{"compound": "In4As3P", "space_group": "Pmm2", "system": "T = 600 K", "method": "r²SCAN+rVV10", "lattice thermal conductivity [W/(m K)]": 11, "isotopically pure lattice thermal conductivity [W/(m K)]": 11, "lattice thermal conductivity in 100 nm grains [W/(m K)]": 3.9, "lattice thermal diffusivity [mm²/s]": 7.1, "isochoric heat capacity [MJ/(m³ K)]": 1.49, "heat capacity weighted anharmonic linewidth percent of frequency": 2.2}
{"compound": "Mn2GeS4", "space_group": "Pnma", "system": "at 600 K", "method": "r²SCAN", "lattice thermal conductivity [W/(m K)]": 1.3, "isotopically pure lattice thermal conductivity [W/(m K)]": 1.3, "lattice thermal conductivity in 100 nm grains [W/(m K)]": 1.1, "lattice thermal diffusivity [mm²/s]": 0.65, "isochoric heat capacity [MJ/(m³ K)]": 1.99, "heat capacity weighted anharmonic linewidth percent of frequency": 7.0}
{"compound": "M-LiTa3O8", "system": "T = 300 K", "method": "r²SCAN", "lattice thermal conductivity (a) [W/(m K)]": 3.0, "lattice thermal conductivity (b) [W/(m K)]": 2.9, "lattice thermal conductivity (c) [W/(m K)]": 4.1}
{"compound": "Mo(PO4)F", "space_group": "C2/m", "system": "T = 300 K", "method": "r²SCAN+U", "lattice thermal conductivity [W/(m K)]": 5.1, "isotopically pure lattice thermal conductivity [W/(m K)]": 5.1, "lattice thermal conductivity in 100 nm grains [W/(m K)]": 4.2, "lattice thermal diffusivity [mm²/s]": 2.4, "isochoric heat capacity [MJ/(m³ K)]": 2.15, "heat capacity weighted anharmonic linewidth percent of frequency": 2.4}
{"compound": "A7 P", "space_group": "R-3m", "system": "T = 600 K", "method": "r²SCAN+rVV10", "remark": "metallic, and in good metals electrons carry most of the heat; by r2SCAN, their part is 19 W/(m K) at 300 K; the lattice part leaves out scattering by electrons, so may be too high", "lattice thermal conductivity [W/(m K)]": 11, "isotopically pure lattice thermal conductivity [W/(m K)]": 11, "lattice thermal conductivity in 100 nm grains [W/(m K)]": 9.7, "lattice thermal diffusivity [mm²/s]": 4.5, "isochoric heat capacity [MJ/(m³ K)]": 2.53, "heat capacity weighted anharmonic linewidth percent of frequency": 1.9}
{"compound": "FeAlTiO5", "space_group": "Cmc21", "system": "T = 300 K", "method": "r²SCAN+U", "lattice thermal conductivity (a) [W/(m K)]": 9.8, "lattice thermal conductivity (b) [W/(m K)]": 9.6, "lattice thermal conductivity (c) [W/(m K)]": 12}
{"compound": "kyanite (Al2SiO5)", "system": "T = 300 K", "method": "r²SCAN", "lattice thermal conductivity (a) [W/(m K)]": 24, "lattice thermal conductivity (b) [W/(m K)]": 22, "lattice thermal conductivity (c) [W/(m K)]": 24, "lab value": "thermal conductivity = 12.3 W/(m K) (polycrystal, 308 K, steady-state), thermal conductivity = 14.1 W/(m K) (kyanite, 298 K, mean over directions, natural)"}
{"compound": "BaAl(BO3)F2", "space_group": "P-62c", "system": "T = 300 K", "method": "r²SCAN", "lattice thermal conductivity (a) [W/(m K)]": 3.2, "lattice thermal conductivity (b) [W/(m K)]": 3.2, "lattice thermal conductivity (c) [W/(m K)]": 2.7}
{"compound": "BaGe2P2", "space_group": "P42mc", "system": "T = 300 K", "method": "r²SCAN", "lattice thermal conductivity [W/(m K)]": 2.2, "isotopically pure lattice thermal conductivity [W/(m K)]": 2.3, "lattice thermal conductivity in 100 nm grains [W/(m K)]": 1.3, "lattice thermal diffusivity [mm²/s]": 1.5, "isochoric heat capacity [MJ/(m³ K)]": 1.52, "heat capacity weighted anharmonic linewidth percent of frequency": 1.8}
{"compound": "SrThP2S8", "space_group": "P42/mbc", "system": "at 300 K", "method": "r²SCAN+rVV10", "lattice thermal conductivity [W/(m K)]": 1.9, "isotopically pure lattice thermal conductivity [W/(m K)]": 1.9, "lattice thermal conductivity in 100 nm grains [W/(m K)]": 1.0, "lattice thermal diffusivity [mm²/s]": 1.3, "isochoric heat capacity [MJ/(m³ K)]": 1.44, "heat capacity weighted anharmonic linewidth percent of frequency": 2.1}
{"compound": "Gd5Ru2O12", "space_group": "C2/m", "system": "at 600 K", "method": "r²SCAN", "lattice thermal conductivity [W/(m K)]": 4.7, "isotopically pure lattice thermal conductivity [W/(m K)]": 4.8, "lattice thermal conductivity in 100 nm grains [W/(m K)]": 3.5, "lattice thermal diffusivity [mm²/s]": 1.7, "isochoric heat capacity [MJ/(m³ K)]": 2.86, "heat capacity weighted anharmonic linewidth percent of frequency": 2.9}
{"compound": "gamma-TiCu", "space_group": "P4/nmm", "system": "at 600 K", "method": "r²SCAN", "remark": "metallic, and in good metals electrons carry most of the heat; by r2SCAN, their part is 39 W/(m K) at 300 K; the lattice part leaves out scattering by electrons, so may be too high", "lattice thermal conductivity [W/(m K)]": 5.2, "isotopically pure lattice thermal conductivity [W/(m K)]": 5.2, "lattice thermal conductivity in 100 nm grains [W/(m K)]": 4.3, "lattice thermal diffusivity [mm²/s]": 1.8, "isochoric heat capacity [MJ/(m³ K)]": 2.88, "heat capacity weighted anharmonic linewidth percent of frequency": 2.5}